Simulation summary

Task: estimate the DFT-r2SCAN result for Cu2Sb-type MnAlGe [P4/nmm].
Answer: polycrystalline transverse sound velocity 3.577 km/s and Θ_D (elastic) 480.1 K

Task: estimate the r2SCAN+rVV10 result for Sn-site Pb (next to 6 S) in NbSnS3Se [P3m1] (substituted fraction x = 1/6).
Answer: substitution energy 1.49 eV

Task: estimate the DFT (LDA) result for the (100) AgCu2Al2 surface [P4/mbm] (10.7 Å thick) (remark: doubtful: it includes the strain energy of another functional's geometry).
Answer: surface energy per unit area 1.61 J/m^2

Task: estimate the DFT-r2SCAN result for Fe substituting for V in B2 VRu [Pm-3m] (1 in 16) (remark: doubtful: the cells may be in different spin or electronic states, so their differences needn't come from the stated change).
Answer: electronic density of states near the Fermi level (within about 0.4 eV) 0.954 states/eV per atom, spin polarization P close to the Fermi level 51.52 % and total spin magnetic moment of the cell 14.3 μB

Q: What does DFT-HSE06 give for a neutral O vacancy (site 2 of 4) in ordered Sr0.5Ca0.5UO4 [P2/m] (24-site supercell, all Δμ = 0 relative to the elemental phases) (remark: doubtful: it includes the strain energy of another functional's geometry)?
A: The formation enthalpy is 2.04 eV.

Task: estimate the r2SCAN+rVV10+SOC result for the (100) Ta2PtPd4 surface [C2/m] (4.4 Å thick) (remark: doubtful: it includes the strain energy of another functional's geometry).
Answer: surface energy per unit area 2.54 J/m^2

Task: estimate the HISS result for the (100) RbAgH2Br4 surface [I222] (9.2 Å thick) (remark: doubtful: it includes the strain energy of another functional's geometry).
Answer: surface energy per unit area 0.18 J/m^2

Q: What does DFT-HSE06 give for Ga-site Bi in delafossite CuGaO2 (7.69% Bi doping)?
A: The lattice constant a is 3.034 Å, the cell parameter along the c axis is 17.16 Å, the mean distance between the dopant and its 6 nearest neighbours is 2.292 Å and the ΔV_atom/V_atom is 3.773 %.

Q: What does PBEsol+D3 give for Hg-site Zn in β-HgS [F-43m] (3.7% Zn doping)?
A: The calculated electronic gap between occupied and empty levels is 0.000 eV.

Task: estimate the vdW-DF3-opt2 result for β-cristobalite SiO2 [I-42d].
Answer: V/N 14.6 Å³/atom
When SiO2 (P3221) is measured, the volume is 12.56 Å³/atom (diffraction).

Q: What does DFT (LDA) give for MgZnRhO4 [Imma]?
A: The electronic density of states near the Fermi level (within about 0.4 eV) is 0.610 states/eV per atom, the spin polarization P close to the Fermi level is -11.02 % and the maximum site-projected spin moment is 0.224 μB.

Q: What does DFT-PBEsol give for a neutral In vacancy (next to 1 N) in In3NP2 [P3m1] (+0.8% biaxial strain in the (0001) plane (cubic {111}), 24-atom supercell, referenced to the pure elements) (remark: doubtful)?
A: The formation enthalpy is 3.71 eV.

Q: What does DFT-HSE06 give for Sb substituting for Nb in NbPt2 [Immm] (1 in 9)?
A: The substitution energy is 2.24 eV.

Task: estimate the DFT-r2SCAN result for S-site Sb (site 2 of 2) in Sc2S3 [Fddd] (substituted fraction x = 1/24).
Answer: calculated widest gap in the density of states around E_F 0.274 eV and calculated electronic gap between occupied and empty levels 0.274 eV
In experiments on undoped Sc2S3 (Fddd), the band gap is 2.78 eV.

Q: What does DFT-PBEsol give for BaBi2 [I41/amd]?
A: The electronic density of states near the Fermi level (within about 0.4 eV) is 0.529 states/eV per atom.

Q: What does DFT-r2SCAN give for a neutral Li vacancy in LiCa2ReO6 [C2/m] (40 atoms per supercell)?
A: The calculated widest gap in the density of states around E_F is 2.426 eV and the calculated electronic gap between occupied and empty levels is 0.000 eV.

Task: estimate the DFT-r2SCAN result for Ti-site vanadium (next to 1 Rh and 12 Ti) in Ti5Rh [P4/mmm] (substituted fraction x = 1/20).
Answer: lattice constant a 3.056 Å, cell parameter along the c axis 10.37 Å, mean distance between the dopant and its 13 nearest neighbours 2.858 Å and ΔV_atom/V_atom -1.191 %

Q: What does DFT-r2SCAN give for the (110) MgRuNiGa surface [F-43m] (10.5 Å thick)?
A: The surface energy per unit area is 1.75 J/m^2.

Q: What does r2SCAN+SOC give for O substituting for N (site 2 of 4) in Ti4Hf3C3N4 [I4mm] (12.5% O)?
A: The electronic density of states near the Fermi level (within about 0.4 eV) is 0.323 states/eV per atom.

Q: What does DFT-r2SCAN give for the (11-20) YFeGe2 surface [R-3m] (6.0 Å thick) (remark: not the ground state)?
A: The net magnetic moment μ is 0.68 Bohr magnetons per atom.

Q: What does DFT-PBEsol give for the (110) Ta5Mo4Pt surface [P4/mmm] (4.6 Å thick)?
A: The work function is 4.61 eV.

Q: What does DFT-PBEsol give for a neutral S vacancy (site 4 of 8) in Hf2TiSnS8 [P3m1] (36 atoms per supercell) (remark: doubtful: the moment doesn't fit the electron count, so bands are partly filled on this k-mesh)?
A: The calculated widest gap in the density of states around E_F is 0.616 eV and the calculated electronic gap between occupied and empty levels is 0.000 eV.

Task: estimate the DFT-PBEsol result for the (100) HfPdCu surface [I4mm] (8.4 Å thick).
Answer: surface energy per unit area 2.42 J/m^2

Q: What does HSE06+D3(BJ) give for a neutral S vacancy (site 6 of 7) in ordered Hf0.75Ti0.25S1.75Se0.25 [Cm] (36 atoms per supercell)?
A: The calculated electronic gap between occupied and empty levels is 1.116 eV, the total spin magnetic moment of the cell is 2 μB and the maximum site-projected spin moment is 0.734 μB.

Q: What does DFT-HSE06 give for TiMnO4 [I-4m2]?
A: The net magnetic moment μ is 0.50 Bohr magnetons per atom.

Q: What does DFT-PBEsol give for YbMnSb2 [P4/nmm]?
A: The lattice constant a is 4.242 Å and the cell parameter along the c axis is 9.967 Å.
Experimentally, YbMnSb2 (P4/nmm) has a = 4.322, c = 10.828 Å (tetragonal HfCuSi2 type, single crystal, 300 K, single-crystal X-ray diffraction).

Task: estimate the optB88-vdW result for IrPt8 [I4/mmm].
Answer: V/N 15.6 Å³/atom

Q: What does r2SCAN-L give for a neutral Cr vacancy in Cr2Ru [Fd-3m] (24-atom cell, Ru-rich) (remark: doubtful: it includes the strain energy of another functional's geometry)?
A: The formation enthalpy is 1.65 eV.

Q: What does rVV10 give for ordered ReSe0.5Te1.5 [P-1]?
A: The formation enthalpy is -0.08 eV atom⁻¹.

Task: estimate the DFT-PBEsol result for TaNi6Zn [P-6m2] (remark: doubtful: the average over energy may be far from the value at the Fermi level itself, and can even change the other way).
Answer: electronic density of states near the Fermi level (within about 0.4 eV) 0.840 states/eV per atom

Task: estimate the DFT-r2SCAN result for CeIrSb [Pnma].
Answer: lattice constant a 7.291 Å, unit-cell edge length b 4.572 Å, cell parameter along the c axis 7.913 Å, density ρ 11.43 g/cm3, average nearest-neighbor distance ⟨d_NN⟩ 2.760 Å and closest atom–atom distance 2.679 Å
In experiments on it, a = 7.351, b = 4.574, c = 7.935 Å (orthorhombic epsilon-TiNiSi type, powder, on the paper's own axes).

Q: What does DFT-r2SCAN give for the (100) Sr2NiH5 surface [I4mm] (5.2 Å thick)?
A: The work function is 1.99 eV.